When Hg2Zn5S6Se (Imm2) is calculated with GW (G₀W₀@r²SCAN), the calculated band gap is 1.31 eV. When wurtzite zinc(II) oxide (under biaxial strain of -3% in the (10-10) plane) is calculated with DFT (LDA), the calculated band gap is 0.73 eV. When unstrained ZnO (P63mc) is measured, the band gap is 3.37 eV (powder, 10 K, photoluminescence). When NiGdAs (P63/mmc) (lattice fixed to that of LaNiAs) is calculated with DFT-PBEsol (remark: without LO-TO splitting), the highest Γ-point phonon frequency is 229 1/cm. When InHg2CuTeS3 (P1) is calculated with DFT-HSE06, the calculated lowest direct bandgap is 0.659 eV and the directional harmonic mean hole mass ⟨1/mh*⟩⁻¹ is 0.205 m₀. We ran PET-OMAD-S (machine-learned potential) on LiAuCa (Imm2) and found that its lowest optical-branch frequency at the BZ center (negative for an imaginary mode) is 54.72 1/cm. We ran HISS on VTi2Si3 (Amm2) and found that its electronic DOS in a window of about ±0.2 eV centered on the Fermi energy is 0.295 states/eV per atom. When Mg2WAu3 (P4/mmm) is calculated with SOGGA, the average volume per atom is 16.5 Å3/atom. We ran DFT-r2SCAN on SnAgSb (F-43m) and found that its lowest optical-branch frequency at the BZ center (negative for an imaginary mode) is 45.28 1/cm. When CuRh3Ca2 (R-3m) is calculated with DFT-r2SCAN, the lowest optical-branch frequency at the BZ center (negative for an imaginary mode) is 99.71 1/cm. When Zn4MgTe5 (I-4m2) is calculated with DFT (LDA), the average volume per atom is 28.1 Å3/atom. We ran PET-OMat-S (machine-learned potential) on TaHf3O (Pm-3m) (under uniaxial strain of +4.5% in the [110] direction) and found that its average volume per atom is 17.9 Å3/atom. We ran DFT (LDA) on NiN (F-43m) (on the lattice of MnN) and found that its electronic DOS in a window of about ±0.2 eV centered on the Fermi energy is 0.819 states/eV per atom, its mean carrier speed at the Fermi energy is 5.204 10⁵ m/s and its maximum local spin moment is 0.000 Bohr magnetons. We ran DFT-HSE06 on YMg5 (Cmmm) (+2.4% shear, axes [001] and [100]) and found that its calculated band gap is 0.00 eV. When P2S3 (Pmn21) is calculated with optB88-vdW (remark: without LO-TO splitting), the highest Γ-point phonon frequency is 485 1/cm. We ran DFT-r2SCAN on indium(II) selenide (Pnnm) (remark: doubtful: two programs disagree under PBEsol) and found that its mean coefficient of linear thermal expansion at room temperature is 5.735 10⁻⁶/K. When InSe (phase not stated) is measured, the linear thermal expansion coefficient is 12.4 10⁻⁶/K (along c, 300 K). When ScHgRbF6 (P312) is calculated with DFT-PBEsol, the compression modulus is 26 GPa. We ran SCAN0 on Zn4Pb2S5Se (R3m) (lattice fixed to that of Hg2Zn4S5Se) and found that its calculated lowest direct bandgap is 2.318 eV. When BiCdP (C2) (lattice fixed to that of CdSbP) is calculated with DFT-r2SCAN, the electronic DOS in a window of about ±0.2 eV centered on the Fermi energy is 0.024 states/eV per atom. When GaAgZr4 (I422) is calculated with HISS (remark: without LO-TO splitting), the highest Γ-point phonon frequency is 272 1/cm. We ran HSE06+D3 on TeSe2 (C2) and found that its average volume per atom is 30.4 Å3/atom. We ran DFT-HSE06 on SnHfTi2 (Cmcm) (lattice fixed to that of Ti2TaSn) and found that its calculated band gap is 0.00 eV. We ran DFT-PBEsol on Zn2Cd2S3Se (Cmm2) (remark: without LO-TO splitting) and found that its highest Γ-point phonon frequency is 293 1/cm. We ran rVV10 on SnZrS2Te2 (P3m1) (under uniaxial strain of -0.75% in the [11-20] direction) (remark: without LO-TO splitting) and found that its highest Γ-point phonon frequency is 284 1/cm. We ran DFT-r2SCAN on MgBaRb2Sb2 (P-4m2) and found that its lowest optical-branch frequency at the BZ center (negative for an imaginary mode) is 30.44 1/cm.